Calculated properties

In experiments on HfO2 (P21/c), the volume is 11.53 Å³/atom (diffraction).
Q: What does PBE+U give for t-hafnium oxide?
A: The volume is 11 Å³ per atom.

Experimentally, KGaF4 (Pnma) has a volume of 14.56 Å³/atom (diffraction).
Q: What does PET-MAD-S 1.6 (machine-learned potential) give for potassium tetrafluorogallate (space group I-4m2)?
A: The volume is 16 Å³ per atom.

Task: estimate the PBE result for GeSc2Te4 (space group I-4m2).
Answer: volume 29 Å³ per atom

Experimentally, Zn2P2O7 (C2/c) has a volume of 10.96 Å³/atom (diffraction).
Q: What does PBE give for β-Zn2P2O7 (space group C2/m)?
A: The volume is 11 Å³ per atom.